- AgReO₄ (I4₁/a, tetragonal): HSE06 hybrid DFT calculated least direct gap 3.73 eV
- Tl₂CdSnTe₄ (I4̄2m, tetragonal): HSE06 hybrid DFT calculated least direct gap 1.10 eV
- O (C2/m, monoclinic): r2SCAN+D4 calculated least direct gap 1.37 eV
- TlAgB2Se4 (P2/m): HSE06 hybrid DFT calculated least direct gap 1.59 eV
- La₃BiSe₃ (C2, monoclinic): HSE06 hybrid DFT calculated least direct gap 0.78 eV
- Tl₅Te₂Cl (I4/mcm, tetragonal): HSE06 hybrid DFT calculated least direct gap 0.24 eV
- AuScO₂ (P6₃/mmc, hexagonal): HSE06 hybrid DFT calculated least direct gap 3.01 eV, density 8.22 g/cm³
- NaPF₆ (R3̄, rhombohedral): HSE06 hybrid DFT calculated least direct gap 10.21 eV
- BiAlPoTe₄ (I4̄, tetragonal): HSE06 hybrid DFT calculated least direct gap 0.88 eV
- CrO3 (Pnma): HSE06 hybrid DFT calculated least direct gap 3.54 eV [observed: CrO3 (Ama2): optical gap 2.0 eV (crystalline)]
- LiFe₄AlO₈ (C2/m, monoclinic): r2SCAN meta-GGA calculated least direct gap 1.24 eV
- Al₂PbAs₂S (P6₃mc, hexagonal): HSE06 hybrid DFT calculated least direct gap 1.93 eV
- Tl₂Cd₃Te₄ (P3̄m1, trigonal): HSE06 hybrid DFT calculated least direct gap 1.11 eV
- Ba2ZnBiN (P21/m): r2SCAN+rVV10 calculated least direct gap 0.72 eV
- K2HfF6 (P-3m1): HSE06 hybrid DFT calculated least direct gap 9.52 eV
- LiFeSe2 (Pc): HSE06 hybrid DFT calculated least direct gap 1.56 eV
- Ba₂AcCuSe₄ (Cmc2₁, orthorhombic): r2SCAN+rVV10 calculated least direct gap 1.47 eV
- InAl₄As₅ (C2, monoclinic): HSE06 hybrid DFT calculated least direct gap 2.04 eV
- Pr₂SnS₅ (Pbam, orthorhombic): HSE06 hybrid DFT (remark: 4f levels left out) calculated least direct gap 0.72 eV
- LiSr₂Be₂AlO₆ (P3̄m1, trigonal): HSE06 hybrid DFT calculated least direct gap 5.19 eV
- Cs2NaYI6 (Fm-3m): HSE06+D3 calculated least direct gap 4.13 eV, density 4.37 g/cm³, energy above competing phases 18 meV/atom [observed: Cs2NaYI6 (P21/c): optical gap 3.65 eV (powder, diffuse reflectance)]
- LiCuO2 (P42/mmc): r2SCAN meta-GGA calculated least direct gap 1.08 eV
- Fe₃VO₆ (C2/m, monoclinic): r2SCAN+U calculated least direct gap 0.75 eV
- Na₂TeI₆ (P3̄1m, trigonal): r2SCAN+rVV10 calculated least direct gap 2.10 eV
- BeCO₃ (Ama2, orthorhombic): PBE0 calculated least direct gap 8.97 eV, density 2.24 g/cm³, energy above competing phases -61 meV/atom
- Li3AgC4 (R32): HSE06 hybrid DFT calculated least direct gap 4.38 eV
- Rb₄Ra₂SnAs₄ (Cc, monoclinic): HSE06 hybrid DFT calculated least direct gap 1.01 eV, calculated band gap with spin-orbit coupling 0.98 eV
- LiMn₄AlAs₄ (I4̄2m, tetragonal): HSE06 hybrid DFT calculated least direct gap 1.46 eV
- RbCu3Br4 (P2): HSE06 hybrid DFT calculated least direct gap 3.16 eV
- RbBeP (Pmn2₁, orthorhombic): HSE06 hybrid DFT calculated least direct gap 2.02 eV
- HgRe2O8 (P-3): r2SCAN+rVV10 calculated least direct gap 3.47 eV
- Tl3YI6 (R3): HSE06 hybrid DFT calculated least direct gap 3.71 eV